Q: What does PBE+D3 give for ZnKCO₃F (No. 187)?
A: The calculated bandgap is 1.27 eV.

Q: What does r2SCAN give for Au₅Co₃ (No. 99)?
A: The calculated bandgap is 0.00 eV.

Q: What does PBE give for AlNaK₂F₆ (No. 225) (+0.75% biaxial strain in the (111) plane)?
A: The calculated bandgap is 6.78 eV.

Task: estimate the SCAN result for VSbO₅ (No. 38) (+4.5% shear strain between [001] and [010]).
Answer: calculated bandgap 0.88 eV

Task: estimate the HSE06 result for NaBSe₂ (No. 156).
Answer: calculated bandgap 0.28 eV

When CuCl (F-43m) is measured, the band gap is 3.39 eV (2 K).
Task: estimate the PBE+D3(BJ) result for wurtzite CuCl (No. 186).
Answer: calculated bandgap 0.64 eV

Task: estimate the LDA result for Pb2SiSe4 (P21/c) (+1.5% biaxial strain in the (001) plane).
Answer: calculated bandgap 1.42 eV

Task: estimate the HSE06 result for HfZnF₆ (No. 225).
Answer: calculated bandgap 8.58 eV

Q: What does r2SCAN give for a sheet of ZnH₂O₂?
A: The calculated bandgap is 2.90 eV.

Task: estimate the HSE06 result for AlScO₃ (No. 8) (-0.8% uniaxial strain along [100]).
Answer: calculated bandgap 4.93 eV

Q: What does HSE06 give for Ti3SiO8 (C2/m) (on the lattice of Sn3SiO8)?
A: The calculated bandgap is 2.74 eV.

Q: What does AM05 give for L10 NiFe (P4/mmm) (+1.5% biaxial strain in the (001) plane)?
A: The calculated bandgap is 0.00 eV.

Q: What does LDA give for Zr₂PbSnO₆ (No. 25)?
A: The calculated bandgap is 1.49 eV.

Task: estimate the PBEsol result for SnSiO4 (Fmmm) (on the lattice of GeSiO4).
Answer: calculated bandgap 2.65 eV

In the lab, unstrained SrTiO3 (cubic perovskite) shows a band gap of 3.25 eV (indirect).
Task: estimate the HSE03 result for SrTiO3 (R3m) (on the lattice of BaTiO3).
Answer: calculated bandgap 3.62 eV

Task: estimate the PBE result for MgB2Si2 (Pnnm).
Answer: calculated bandgap 0.00 eV

Task: estimate the PBE0@PBE result for PbRb₆O₅ (No. 107).
Answer: calculated bandgap 3.17 eV

Q: What does r2SCAN give for AlScLa₂O₆ (No. 87) (-0.8% biaxial strain in the (001) plane)?
A: The calculated bandgap is 3.92 eV.

Q: What does PBEsol give for HCdOCl (P63mc)?
A: The calculated bandgap is 2.31 eV.

Measurements on BN (P63/mmc) find a band gap of 5.97 eV (h-BN, approximate).
Q: What does non-SCC DFTB+LJ (tight binding) give for h-BN (P63/mmc)?
A: The calculated bandgap is 3.45 eV.

Task: estimate the PBEsol result for ordered Sn₁.₅Si₃.₅C (No. 156).
Answer: calculated bandgap 0.00 eV

As measured, GaP (P63mc) has a band gap of 2.19 eV (nanostructure, film, 10 K, photoluminescence excitation).
Task: estimate the HSE06@PBE result for wurtzite GaP (No. 186).
Answer: calculated bandgap 2.16 eV

Q: What does HSEsol give for TiSiC2 (P63mc)?
A: The calculated bandgap is 1.63 eV.

Q: What does revPBE give for TaAlO₄ (No. 113)?
A: The calculated bandgap is 3.56 eV.

When unstrained ZnO (hexagonal) is measured, the band gap is 3.3 eV (298 K, direct, approximate).
Q: What does GW (G₀W₀@LDA) give for rock-salt ZnO (-1.6% biaxial strain in the (001) plane)?
A: The calculated bandgap is 2.64 eV.

Task: estimate the r2SCANh result for TiTeO₄ (No. 65).
Answer: calculated bandgap 1.53 eV

Q: What does r2SCAN give for Sn₄Cu₃Au (No. 5) (-0.5% biaxial strain in the (001) plane)?
A: The calculated bandgap is 0.00 eV.

Task: estimate the PBE result for ordered Hf₀.₂₅Zr₀.₅Ti₀.₂₅O₂ (No. 3) (+0.75% shear strain between [010] and [001]).
Answer: calculated bandgap 3.00 eV

Task: estimate the rev-vdW-DF2 result for Si₂GeO₆ (No. 5) (+2.4% biaxial strain in the (001) plane).
Answer: calculated bandgap 4.70 eV

Q: What does SCAN give for Sn₅MgO₆ (No. 8) (at 3 GPa)?
A: The calculated bandgap is 0.53 eV.

Q: What does PBE give for TaSr₂O₂S₂ (No. 44)?
A: The calculated bandgap is 0.00 eV.

Q: What does PBEsol give for SrPSe3 (P21/c)?
A: The calculated bandgap is 2.07 eV.